Formula & Symmetry & Case & Method & Volume [Å³ per atom] & measured \\
\hline
ordered HgSe₀.₈Te₀.₂ & I-4m2 & uniaxial strain ∥ [001]: -3% & PET-OMat-S (machine-learned potential) & 31.8 & - \\
cubic TiBaO₃ & - & ε_biax = +2% in the (111) plane & rigid-ion Morse (force field) & 13.2 & unstrained TiBaO3 (Pm-3m): volume = 12.87 Å³/atom (diffraction) \\
Hf₆CN₅ & P-3m1 & - & PET-MAD-S 1.6 (machine-learned potential) & 11.8 & - \\
pilsenite (Bi₄Te₃) & R-3m & ε_biax = -1.5% in the (0001) plane & SevenNet-0+D3(BJ) (machine-learned potential) & 33.6 & unstrained Bi4Te3 (R-3m): volume = 34.22 Å³/atom (diffraction) \\
ZrSiO₄ & P-42₁m & - & PBE & 10.4 & ZrSiO4 (I41/amd): volume = 10.86 Å³/atom (diffraction) \\
Pt₃Co₃Mn₂ & Pmm2 & - & PET-OMat-S (machine-learned potential) & 13.1 & - \\
AlInO₃ & R32 & ε_biax = -1% in the (10-10) plane & SevenNet-l3i5+D3(BJ) (machine-learned potential) & 10.6 & - \\
cubic double perovskite ReCrSr₂O₆ & - & ε_biax = -1.2% in the (111) plane & SevenNet-0 (machine-learned potential) & 12.3 & - \\
RuNbCN & P3m1 & - & PBE & 10.8 & - \\
SnGeSi₂O₈ & Pmmm & uniaxial strain ∥ [010]: +2.4% & PBEsol & 9.6 & - \\
NbTa₆C₇ & R-3m & at 9 gigapascals & MACE-MPA-0 (machine-learned potential) & 11.0 & - \\
dolomite-type SrB₂SnO₆ & R-3 & - & PBE & 12.3 & volume = 11.82 Å³/atom (diffraction) \\
Hg2BiBr & R-3m & at 4 GPa & PBE & 28.1 & - \\
Se & P3₁21 & ε_biax = +1.5% in the (0001) plane & PBE+D3(BJ) & 25.0 & unstrained Se (P3221): volume = 27.10 Å³/atom (diffraction) \\
TiF2Br2 & Cmmm & +0.8% biaxial strain in the (010) plane & optB88-vdW & 24.7 & - \\
cuprite Cu₂O & - & - & LDA & 12.2 & volume = 12.97 Å³/atom (diffraction) \\
Ta4VC5 & R-3m & +1% biaxial strain in the (0001) plane & PBE & 11.0 & - \\
MnGeO₃ & R3c & - & MACE-MPA-0 (machine-learned potential) & 10.6 & MnGeO3 (Pbca): volume = 12.20 Å³/atom (diffraction) \\
NbMnAs₂ & P-3m1 & ε_biax = +1% in the (0001) plane & PBEsol & 15.9 & - \\
ordered Cu₃Al₀.₅Ga₀.₅ & Pmm2 & at 5 gigapascals & PBE & 12.2 & - \\
GeSi₅C₅Sn & Pm & ε_biax = +2% in the (001) plane & PBE+D3(BJ) & 12.8 & - \\
AlAg₂Li & Pm-3m & - & PBE & 16.0 & AlAg2Li (Fm-3m): volume = 15.74 Å³/atom (diffraction) \\
ordered Hf₀.₅Ti₀.₅N & P4/mmm & at 4 gigapascals & SCAN & 10.4 & - \\
NbZrHf₂O₈ & Amm2 & uniaxial strain ∥ [100]: +0.75% & PET-OMat-S (machine-learned potential) & 11.2 & - \\